Computed values

When a neutral vacant O site (next to 1 O, 1 Pb and 2 Ti) in PbTi₃O₈ in Cmmm (simulation box of 24 atoms) is calculated with GGA-PBEsol, the mean outward shift of the defect site's first shell of neighbours is -0.181 Å and the largest shift of a host atom is 0.840 Å.
We ran r²SCAN on a B-on-C substitution in β-potassium carbonate (8.33% B substitution) and found that its net spin moment of the cell is 1 μB and its largest spin moment on one atom is 0.218 μB.
When the (112̄0) Nb₂CN surface in R3̄m (6.3 Å thick film) is calculated with r²SCAN, the surface energy is 2.9 J/m2.
Measurements on TiO2 (rutile, P42/mnm) find a mean surface energy of 2.2 J/m² (surface enthalpy). We ran PET-MAD-S 1.6 (machine-learned potential) on the (001) facet of TiO₂ (titanium dioxide) in Pnma (13.5 Å thick film) and found that its surface energy is 0.8 J/m2.
We ran GGA-PBE on P substituting for S in Sr4SSe3 in R-3m (1 in 4) and found that its net spin moment of the cell is 1 μB and its largest spin moment on one atom is 0.293 μB.
We ran GGA-PBE on O substituting for N in Ta2NbN3 in P-6 (1 in 18) and found that its substitution energy is -0.8 eV.
When the (010) surface of Sc3InAlN5 in Cm (4.5 Å film) is calculated with GGA-PBEsol, the ionization potential is 4.1 eV.
When the (112̄0) facet of ZnSiN₂ (zinc silicon nitride) in P3m1 (10.7 Å thick film) is calculated with GGA-PBEsol, the ionization potential is 5.0 eV.
When a 2D slab of In₅GaTe₃Se₃ is calculated with rSCAN (remark: doubtful: it includes the strain energy of another functional's geometry), the formation energy is -0.5 eV/atom.
We ran PW91 on a neutral vacant Si site in α-cristobalite silica (in the oxygen-rich limit, using a cell of 24 atoms) (remark: doubtful: it includes the strain energy of another functional's geometry) and found that its formation energy is 6.9 eV.
We ran r²SCAN on a Mg-on-Sc substitution in ScVBr₆ in P3̄1m (site fraction 1/6) (remark: doubtful: it includes the strain energy of another functional's geometry) and found that its substitution energy is 2.6 eV.
When the (100) ordered Sn₀.₅Si₀.₅O₂ surface in P4̄2₁m (9.1 Å thick film) is calculated with GGA-PBE, the mean distance to the nearest neighbour is 1.767 Å, the distance between the film's outermost nuclei is 8.827 Å and the shortest distance between two atoms is 1.643 Å.
We ran rev-vdW-DF2 on Al substituting for W in TaWSe2Te2 in P-6m2 (1 in 4) and found that its lattice constant a is 3.489 Å, its lattice constant c is 13.47 Å, its mean distance from the doped site to its 6 nearest neighbours is 2.741 Å and its change in volume per atom is 0.997 %.
When ordered In₀.₅Ga₀.₅S₀.₅Se₀.₅ in P3̄m1 is calculated with PBE+D3(BJ), the lattice constant a is 3.799 Å and the lattice constant c is 16.15 Å.
We ran r²SCAN on the (101̄0) facet of VN (vanadium nitride) in P6₃/mmc (4.8 Å thick film) and found that its density of states within about 0.2 eV of the Fermi level is 0.858 states/eV per atom.
We ran GGA-PBEsol on the (110) cubic cadmium telluride surface in F4̄3m (6.8 Å thick film) (remark: doubtful: it includes the strain energy of another functional's geometry) and found that its surface energy is 0.3 J/m2.
We ran GGA-PBE on NaLiCuW₂O₈ in P1 and found that its magnetic moment is 0.1 μB/atom.
Measurements on In2S3 (R-3c) find a volume of 21.83 Å³/atom (diffraction). We ran PBE+D3(BJ) on In₂S₃ (indium sulfide) in R3̄m and found that its volume is 22 Å³/atom.
We ran GGA-PBEsol on the (010) surface of ZrTiSi2 in P21/m (3.7 Å film) and found that its surface energy is 2.1 J/m2.
In the lab, GaP (F-43m) shows a = 5.45 Å (300 K) and a density of 4.13 g/cm³ (theoretical density). When zincblende gallium phosphide in F4̄3m is calculated with GGA-PBEsol, the lattice constant a is 5.435 Å, the density is 4.166 g/cm³, the mean distance to the nearest neighbour is 2.353 Å and the mean distance from P to its 4 nearest neighbours is 2.353 Å.
When In₂GaTe₃ in Immm is calculated with MACE-MPA-0 (machine-learned potential) (remark: without LO-TO splitting), the highest zone-center phonon is 102 cm-1.
Experiment gives MoS2 (2H monolayer, P63/mmc) an ionisation energy of 6.02 eV (monolayer, UPS). When a 2D slab of 3R-molybdenum disulfide (4 layers thick) is calculated with r²SCAN (remark: doubtful), the ionization potential is 5.2 eV.
We ran DFT-LDA on a neutral Ge interstitial in alpha-quartz GeO2 in P3221 (27-atom cell) and found that its largest shift of a host atom is 1.415 Å.
Experimentally, SrCl2 (Fm-3m) has a volume of 28.23 Å³/atom (diffraction). We ran SevenNet-l3i5+D3(BJ) (machine-learned potential) on fluorite-type strontium chloride in Fm3̄m and found that its volume is 28 Å³/atom.
When a 2D slab of Ge₂Sc₂S₅ in P3̄m1 (2 layers thick) is calculated with AM05, the ionization potential is 5.9 eV.
We ran GGA-PBEsol on the (110) B2 ScAg surface (12.0 Å thick film) and found that its work function is 3.7 eV.
We ran r2SCAN+D3(BJ) on a Ge-on-Al substitution (site 2 of 4) in ordered AlSe₀.₇₅S₀.₂₅ in P3m1 (site fraction 1/16) and found that its calculated widest gap near the Fermi level is 1.149 eV and its calculated gap between filled and empty levels is 0.000 eV.
We ran PBEsol+D3 on ordered CsCd₀.₅Hg₀.₅Br₃ in P3̄m1 (remark: doubtful) and found that its hole mass (harmonic mean over directions) is 0.917 m_e.
We ran r²SCAN on KCrAs₂S₇ in C2 and found that its magnetic moment is 0.3 μB/atom.
When the (0001) hcp titanium surface (6.8 Å thick film) is calculated with DFT-LDA, the density of states within about 0.2 eV of the Fermi level is 1.949 states/eV per atom.
When MgScZr₆Si₈ in C2 is calculated with rVV10, the calculated band gap is 0.0 eV.
When TiSiC₂ in P3m1 is calculated with GGA-PBE, the formation energy is -0.1 eV/atom.